Calculated properties

1. NbO6SbSn2 (#38): DFT-PBEsol volume per atom 16 Å^3/atom
2. ordered Hf0.2Zr0.8O2 (#166), P = 15 GPa: DFT-r2SCAN volume per atom 10 Å^3/atom
3. AuLa (#63), P = 1 GPa: WC volume per atom 26 Å^3/atom
4. SnSiO4 (P63): LDA+U volume per atom 18 Å^3/atom
5. Mg3P4Sb2 (#215): DFT-PBE volume per atom 27 Å^3/atom
6. delta′-NbN (P63/mmc): PET-OMAD-S (machine-learned potential) volume per atom 10 Å^3/atom [experiment: volume = 10.55 Å³/atom (diffraction)]
7. anatase-type SnO2 (I41/amd), +2.4% biaxial strain in the (001) plane: PET-OMat-S (machine-learned potential) volume per atom 15 Å^3/atom [experiment: unstrained SnO2 (P42/mnm): volume = 11.92 Å³/atom (diffraction)]
8. cubic SrTiO3 (Pm-3m), +2% biaxial strain in the (110) plane: DFT-PBE volume per atom 13 Å^3/atom [experiment: unstrained SrTiO3 (Pm-3m): volume = 11.91 Å³/atom (diffraction)]
9. Li2MgTl (#225): DFT-PBEsol volume per atom 19 Å^3/atom [experiment: volume = 19.68 Å³/atom (diffraction)]
10. wurtzite CSi: MS2 volume per atom 10 Å^3/atom [experiment: volume = 10.34 Å³/atom (diffraction)]
11. Ba2BiO6Ta (#87), uniaxially strained by +2.4% along [001]: DFT (LDA) volume per atom 15 Å^3/atom
12. Co (Fm-3m): MACE-MPA-0 (machine-learned potential) volume per atom 11 Å^3/atom [experiment: volume = 11.13 Å³/atom (291 K, diffraction)]
13. Nb4O5S5 (#2): DFT-PBEsol volume per atom 23 Å^3/atom
14. cubic perovskite CaMnO3: DFT-r2SCAN volume per atom 10 Å^3/atom
15. BiLiO2 (#166): DFT-PBE volume per atom 14 Å^3/atom [experiment: BiLiO2 (Ibam): volume = 14.51 Å³/atom (diffraction)]
16. wurtzite ZnO (P63mc): DFT-PBEsol volume per atom 12 Å^3/atom [experiment: volume = 11.80 Å³/atom (diffraction)]